PBEsol predicts that WNb₃O₈ in No. 12 has a formation energy of -2.47 eV/atom. PBE predicts that a cubic GaP(110) slab (3.9 Å thick film) has an electron affinity of 3.70 eV. Measurements on it find an electron affinity of 3.74 eV ((110) face, photoemission ionisation energy less the band gap). r2SCAN gives Fe₃Mn₃SbP₂ in No. 174 (remark: doubtful: the cell and its end members may not have kept one structure) an energy of mixing from MnFeP and MnFeSb in the P-62m structure of 3.611 meV/atom. r2SCAN gives Hf2TiZrO8 in P-42m a formation energy of -3.72 eV/atom.